DFT results

Within GGA-PBEsol, the point defect Ti_Cr in CrCuO2 in #12 (1/8 substitution) is found to have a calculated widest gap in the density of states around E_F of 0.875 eV and a calculated HOMO-LUMO energy gap ΔE_HL of 0.000 eV. When undoped CrCuO2 (R-3m) is measured, the band gap is 3.2 eV. Within HSE, the neutral point defect V_Se (site 2 of 3) in SSe3W2 in #156 (24-atom supercell) is found to have a calculated widest gap in the density of states around E_F of 0.777 eV and a calculated HOMO-LUMO energy gap ΔE_HL of 0.777 eV. Within DFT-LDA, the point defect Ti_Sb (6-fold site) in Sb2Se3 in #62 (12.5% Ti substitution) is found to have a calculated widest gap in the density of states around E_F of 0.273 eV and a calculated HOMO-LUMO energy gap ΔE_HL of 0.000 eV. Experiment gives undoped Sb2Se3 (orthorhombic, Pnma) a band gap of 1.2 eV (0 K, approximate). BiInO3 in #155 was studied in GGA-PBEsol, where its calculated widest gap in the density of states around E_F equals 1.670 eV and its calculated HOMO-LUMO energy gap ΔE_HL equals 1.670 eV. Within PBEsol+U, the point defect Sb_Ni in NiO in #166 (1/14 substitution) (remark: doubtful: the moment doesn't fit the electron count, so bands are partly filled on this k-mesh) is found to have a calculated widest gap in the density of states around E_F of 1.557 eV and a calculated HOMO-LUMO energy gap ΔE_HL of 0.000 eV. Experiment gives undoped NiO (R-3m) a band gap of 3.5 eV (4 K, optical reflectivity). Within HSE, the neutral point defect V_S (site 3 of 4) in HgS4Zn3 in #6 (+2% biaxial strain in the (010) plane ({11-20} of the parent hexagonal lattice), 32-atom supercell) is found to have a calculated widest gap in the density of states around E_F of 2.064 eV and a calculated HOMO-LUMO energy gap ΔE_HL of 2.064 eV. Within PBE0@PBE, a sheet of SnGeHf2O6 is found to have a calculated widest gap in the density of states around E_F of 5.100 eV and a calculated HOMO-LUMO energy gap ΔE_HL of 5.100 eV. Ge2HfO8Zr in #82 was studied in HSE03, where its calculated widest gap in the density of states around E_F equals 5.649 eV and its calculated HOMO-LUMO energy gap ΔE_HL equals 5.649 eV. The point defect P_Se (site 1 of 2) in Cd5S3Se2 in #8 (1/6 substitution) was studied in DFT-LDA (remark: doubtful: the moment doesn't fit the electron count, so bands are partly filled on this k-mesh), where its calculated widest gap in the density of states around E_F equals 0.225 eV and its calculated HOMO-LUMO energy gap ΔE_HL equals 0.000 eV. Within mBJ, the point defect P_N in AlN (1/18 substitution) is found to have a calculated widest gap in the density of states around E_F of 4.185 eV and a calculated HOMO-LUMO energy gap ΔE_HL of 4.185 eV. As measured, undoped AlN (wurtzite, P63mc) has a band gap of 6.2 eV (300 K, direct). The neutral point defect Al_i in AlGa2Li3S3Se3 in #8 (36-atom supercell) was studied in rev-vdW-DF2, where its calculated widest gap in the density of states around E_F equals 0.322 eV and its calculated HOMO-LUMO energy gap ΔE_HL equals 0.000 eV. CuGeLa3Se7 in #173 was studied in r2SCANh, where its calculated widest gap in the density of states around E_F equals 2.109 eV and its calculated HOMO-LUMO energy gap ΔE_HL equals 2.109 eV. When it is measured, the band gap is 2.0 eV (hexagonal, approximate value). K2MnO7V2 in #113 was studied in HSE, where its calculated widest gap in the density of states around E_F equals 2.861 eV, its calculated HOMO-LUMO energy gap ΔE_HL equals 2.861 eV and its largest local magnetic moment (spin contribution) equals 4.433 μB. Within PBE+D3(BJ), WMoS2Se2 in P-6m2 is found to have a calculated widest gap in the density of states around E_F of 0.831 eV and a calculated HOMO-LUMO energy gap ΔE_HL of 0.831 eV. Experimentally, WMoS2Se2 (alloy, P63/mmc) has an optical gap of 1.74 eV (nanostructure, UV-Vis absorbance). The neutral point defect V_Cd (site 6 of 6) in Cd3SeTe2 in #6 (24-atom supercell) was studied in GGA-PBEsol, where its calculated widest gap in the density of states around E_F equals 0.727 eV and its calculated HOMO-LUMO energy gap ΔE_HL equals 0.000 eV. Within r2SCAN+rVV10, the point defect P_O (site 2 of 3) in MoO3-II (1/24 substitution) (remark: doubtful: the moment doesn't fit the electron count, so bands are partly filled on this k-mesh) is found to have a calculated widest gap in the density of states around E_F of 0.396 eV and a calculated HOMO-LUMO energy gap ΔE_HL of 0.000 eV. In experiments on undoped MoO3 (α, orthorhombic), the band gap is 3.0 eV (bulk, approximate value). Within r²SCAN, the point defect Zn_Ga in Ga2S2Te in #109 (25% Zn substitution) is found to have a calculated widest gap in the density of states around E_F of 2.113 eV and a calculated HOMO-LUMO energy gap ΔE_HL of 0.000 eV. KI in Fm-3m was studied in GGA-PBEsol, where its calculated widest gap in the density of states around E_F equals 3.861 eV and its calculated HOMO-LUMO energy gap ΔE_HL equals 3.861 eV. Experiment gives it a band gap of 6.07 eV (NaCl structure). Within HSE06@PBE, CdBe3S3Se in P3m1 is found to have a calculated widest gap in the density of states around E_F of 3.139 eV and a calculated HOMO-LUMO energy gap ΔE_HL of 3.139 eV. Within HSE, LiS2Sc in #156 is found to have a calculated widest gap in the density of states around E_F of 1.565 eV and a calculated HOMO-LUMO energy gap ΔE_HL of 1.565 eV. Within GGA-PBE, the point defect Ga_Si (site 2 of 3) in Ge3N8Si3 in #6 (1/6 substitution) (remark: doubtful: the moment doesn't fit the electron count, so bands are partly filled on this k-mesh) is found to have a calculated widest gap in the density of states around E_F of 3.208 eV and a calculated HOMO-LUMO energy gap ΔE_HL of 0.000 eV. The neutral point defect V_P in InP in #119 (+2% biaxial strain in the (001) plane, 32-atom supercell) was studied in GGA-PBE, where its calculated widest gap in the density of states around E_F equals 0.769 eV and its calculated HOMO-LUMO energy gap ΔE_HL equals 0.000 eV. In experiments on undoped InP (sphalerite, F-43m), the band gap is 1.35 eV (at Γ). Within PBE+D3(BJ), Mg substituting for Sb in rhombohedral Sb2Te3 in R-3m (12.5% Mg) is found to have a calculated widest gap in the density of states around E_F of 0.311 eV and a calculated HOMO-LUMO energy gap ΔE_HL of 0.000 eV. When undoped Sb2Te3 (tetradymite, R-3m) is measured, the band gap is 0.3 eV (298 K). Within PW91, the point defect Cl_O (site 2 of 3) in thortveitite-type As2Cd2O7 (1/21 substitution) is found to have a calculated widest gap in the density of states around E_F of 1.163 eV and a calculated HOMO-LUMO energy gap ΔE_HL of 0.000 eV.